## TiNb8Ga (R3m)
r²SCAN results
V/N: 18 A^3/atom

## KLi3TiS4 (P-43m)
r²SCAN+rVV10 results
formation energy: -1.5 eV per atom

## A15 Nb3Te
anisotropic Eliashberg theory in PBEsol results
T_c (aniso. Eliashberg): 2.9 K
expt.: superconducting temperature 2.5 K (A15)

## LaAlSn (Cmcm)
r²SCAN results
crystal density: 5.92 g cm⁻³
crystal binding energy relative to isolated atoms: 4.21 eV per atom
DOS(E_F): 0.33 per eV per atom

## CsY(TeO3)2 (P21/c)
r²SCAN results
crystal density: 4.90 g cm⁻³
decomposition energy (negative if stable): 10 meV atom⁻¹
crystal binding energy relative to isolated atoms: 4.66 eV per atom

## KCu8Se8 (Cmmm)
r²SCAN+rVV10 results
formation energy: -0.3 eV per atom

## Ca2RhH6 (Fm-3m)
r²SCAN results
resistivity ρ at 300 K: 16 μΩ cm

## NiRhAs (P4/nmm)
r²SCAN results
V/N: 13 A^3/atom
expt.: volume 12.93 Å³/atom (diffraction)

## OsAl (Pm-3m)
r²SCAN results
crystal density: 13.40 g cm⁻³
decomposition energy (negative if stable): 30 meV atom⁻¹
crystal binding energy relative to isolated atoms: 6.30 eV per atom
DOS(E_F): 0.62 per eV per atom
expt.: density 13.288 g/cm³ (X-ray)

## SnI2Cl6 (P-1)
optB86b-vdW results
V/N: 31 A^3/atom

## LiTaO2 (P63/mmc)
HSE results
formation energy: -2.5 eV per atom

## TaSb (P-6m2)
PBEsol, quasi-harmonic to first order results
orientationally averaged linear TEC α at T = 300 K (GGA-PBEsol): 6.7 ×10⁻⁶ K⁻¹
mean linear CTE (300–1000 K, PBEsol): 7.0 ×10⁻⁶ K⁻¹
PBEsol Grüneisen parameter γ at 300 K: 1.40

## RbNaCu2Br4 (I222)
r²SCAN results
net magnetization: 0.0 μ_B/atom

## SrZnSi2 (Cmcm)
r²SCAN+rVV10 results
crystal density: 4.30 g cm⁻³
decomposition energy (negative if stable): 30 meV atom⁻¹
crystal binding energy relative to isolated atoms: 3.70 eV per atom
DOS(E_F): 0.23 per eV per atom

## vacancy-ordered double perovskite rubidium hexachlorotellurate
r²SCAN+rVV10 results
static ε_r: 8

## mercury(I) bromide (I4/mmm)
r²SCAN+D4, averaged at 300 K results
average hole effective mass: 0.98 m_0

## Ge2SiO6 (P-31m)
r²SCAN, of the electrons alone, at long wavelengths results
index of refraction (n): 1.971
optical birefringence: 0.077

## Ba2HfTe2Se2 (Pbam)
r²SCAN+rVV10 results
crystal density: 6.05 g cm⁻³
decomposition energy (negative if stable): 59 meV atom⁻¹
crystal binding energy relative to isolated atoms: 4.91 eV per atom

## HfCo2Si2 (I4/mmm)
GGA-PBEsol results
minimum eigenvalue of the electron-phonon resistivity tensor ρ_e-ph at 300 K: 7.73 μΩ cm
ratio of the resistivity along the least conductive direction to that along the most conductive: 2.43
Ziman resistivity ρ_e-ph at T = 77 K: 1.78 μΩ cm
phonon-limited temperature coefficient of resistivity α (300 K): 0.385 % per K
Drude scattering time τ at 300 K: 19.1 fs
plasma frequency (PBEsol): 4.49 eV

## NbSeS2 (P21/m)
r²SCAN+rVV10, from the optical spectrum results
intraband plasma frequency: 4.70 eV

## K2Au (Fd-3m)
GGA-PBE results
net magnetization: 0.0 μ_B/atom

## MgCoGe (Pnma)
r²SCAN, from the Fermi surface results
mean plasma energy ħω_p: 3.35 eV

## NaFeSe2 (I-42d)
r²SCAN+rVV10 results
V/N: 26 A^3/atom

## LuAgSe2 (P-3m1)
r²SCAN+rVV10 results
crystal density: 7.97 g cm⁻³
decomposition energy (negative if stable): 4 meV atom⁻¹
crystal binding energy relative to isolated atoms: 4.62 eV per atom
expt.: LuAgSe2 (orthorhombic, AgErSe2 type, P212121): density 7.64 g/cm³ (X-ray density)